* Ga1 Ti2 [P63/mmc, No. 194]: r2SCAN0 cell volume per atom 16.2 Å3/atom; vs measured: volume = 16.15 Å³/atom (diffraction)
* PtSe2 [P-3m1]: OFR2 cell volume per atom 21.0 Å3/atom; vs measured: volume = 20.18 Å³/atom (diffraction)
* NiAs-type PtSn [P63/mmc, No. 194]: vdW-DF2 a 4.339 Å, c-axis length 5.720 Å; vs measured: a = 4.111, c = 5.439 Å (NiAs type (B8), X-ray diffraction)
* C-type Dy2O3, r2SCAN-optimized structure: G0W0 and the Bethe-Salpeter equation, for the lowest exciton, which may be dark or indirect (remark: 4f levels left out) calculated optical (excitonic) gap 5.66 eV; vs measured: band gap = 4.8 eV